monoclinic copper oxide Cu11O6 in P2_1/c | r2SCAN | V/N 10.8 Å^3/atom
SrMo2O7 in Pa-3 | r2SCAN | V/N 24.9 Å^3/atom
tetragonal titanium technetium oxide TiTcO4 in I4_1md | r2SCAN | V/N 10.8 Å^3/atom
triclinic magnesium tantalum nitride Mg4TaN4 in P-1 | r2SCAN | V/N 11.7 Å^3/atom
ThCu5Sb3 in Pm | r2SCAN+rVV10 | V/N 19.1 Å^3/atom
orthorhombic Al2SiO5 in Pnnm | r2SCAN | V/N 10.7 Å^3/atom; vs expt.: volume = 10.71 Å³/atom (295 K, diffraction)
tetragonal Ti4Fe4La8SiAs3N12 in P4mm | r2SCAN | V/N 16.0 Å^3/atom
hexagonal potassium vanadium sulfide KV4S8 in P-6m2 | r2SCAN | V/N 22.7 Å^3/atom
Mn2NiGe in I-4m2 | r2SCAN | V/N 12.9 Å^3/atom
NaBiSn2Te4 in P4/mmm | r2SCAN+rVV10 | V/N 31.3 Å^3/atom
trigonal silver ruthenium sulfide AgRuS3 in P3m1 | r2SCAN+rVV10 | V/N 17.6 Å^3/atom
monoclinic yttrium gallium oxide YGaO2 in P2_1/m | r2SCAN | V/N 15.4 Å^3/atom
tetragonal rhodium gallium phosphide Rh4Ga2P in P4/mmm | r2SCAN | V/N 13.8 Å^3/atom
orthorhombic gallium vanadium oxide GaVO3 in Pna2_1 | r2SCAN+U | V/N 10.4 Å^3/atom
triclinic FeGeS2 in P-1 | r2SCAN+rVV10 | V/N 16.0 Å^3/atom
orthorhombic MgSr3GeP4 in Pnna | r2SCAN | V/N 26.6 Å^3/atom
triclinic AuAgCF6 in P-1 | r2SCAN+rVV10 | V/N 13.2 Å^3/atom
rhombohedral yttrium boride Y6B in R-3, non-spin-polarized | r2SCAN | V/N 30.8 Å^3/atom
tetragonal intermetallic MnNi2Al2 in I4mm | r2SCAN | V/N 12.5 Å^3/atom
cubic sodium tantalate (NaTaO3) in Fd-3m | r2SCANh | V/N 14.0 Å^3/atom; vs expt.: NaTaO3 (Pnma): volume = 11.74 Å³/atom (diffraction)
HfNiAs2 in P63/mmc | r2SCAN+rVV10 | V/N 16.6 Å^3/atom
tetragonal intermetallic YCr in P4/nmm | r2SCAN | V/N 24.3 Å^3/atom
cubic manganese titanium germanide Mn2TiGe in Fm-3m | r2SCAN+rVV10 | V/N 13.8 Å^3/atom
tetragonal molybdenum silicide MoSi3 in I4/mmm | r2SCAN | V/N 15.3 Å^3/atom